{"compound": "Ba3Sn2", "space_group": "#96", "system": "[001] axis strained uniaxially by -1.5%", "method": "MACE-MPA-0 (machine-learned potential)", "average volume per atom [Å^3/atom]": 40}
{"compound": "cadmium metastannate", "space_group": "#62", "method": "PBE+D3(BJ)", "formation enthalpy [eV/atom]": -1.3}
{"compound": "tin monocarbide", "space_group": "#225", "method": "DFT-PBEsol", "average volume per atom [Å^3/atom]": 13}
{"compound": "SrLuCuS3", "space_group": "#63", "method": "DFT-r2SCAN", "unit-cell edge length a [angstrom]": 3.894, "length of lattice vector b [angstrom]": 12.98, "c-axis lattice parameter [angstrom]": 10.02, "mass density [g/cm3]": 5.541, "average nearest-neighbour interatomic distance [angstrom]": 2.493, "distance from strontium to the closest atom in its first coordination shell [angstrom]": 2.979, "experiment": "a = 3.911, b = 12.95, c = 10.021 Å (powder XRD, on the paper's own axes)"}
{"compound": "In2AsSb", "space_group": "#99", "system": "relaxed from P4mm", "method": "SevenNet-l3i5 (machine-learned potential)", "formation enthalpy [eV/atom]": 0.0}
{"compound": "iron monosulfide", "space_group": "#129", "method": "revTPSS", "density of electronic states g(E) within roughly 0.2 eV on either side of the Fermi level [states/eV per atom]": 0.518, "⟨vF⟩ [10⁵ m/s]": 3.123}
{"compound": "TaW3S4Se4", "space_group": "#156", "system": "[1-100] axis strained uniaxially by -1%", "method": "PBE+D3(BJ)", "avg. transverse strain εT [%]": 0.177}
{"compound": "Zr2PdNi", "space_group": "#123", "method": "DFT-r2SCAN", "remark": "doubtful: it includes the strain energy of another functional's geometry", "formation enthalpy [eV/atom]": -0.5}
{"compound": "rutile tin(IV) oxide", "system": "(001) in-plane biaxial strain of -1%", "method": "rigid-ion Morse (force field)", "average volume per atom [Å^3/atom]": 12, "experiment": "unstrained SnO2 (P42/mnm): volume 11.91 Å³/atom (diffraction)"}
{"compound": "γ-In2S3", "space_group": "P-3m1", "system": "+1% biaxial strain in the (0001) plane", "method": "PBE+D3(BJ)", "remark": "without LO-TO splitting", "top zone-centre optical mode [cm⁻¹]": 284, "experiment": "unstrained In2S3 (tetragonal defect spinel, I41/amd): highest zone-centre phonon 367 cm⁻¹ (Raman scattering)"}
{"compound": "BiSbSe3", "system": "2D form", "method": "DFT-PBEsol", "calculated band gap [eV]": 0.6}
{"compound": "zinc-blende CdTe", "space_group": "F-43m", "method": "DFT-PBE", "formation enthalpy [eV/atom]": -0.5, "experiment": "formation enthalpy -22.1 kcal/mol (zincblende)"}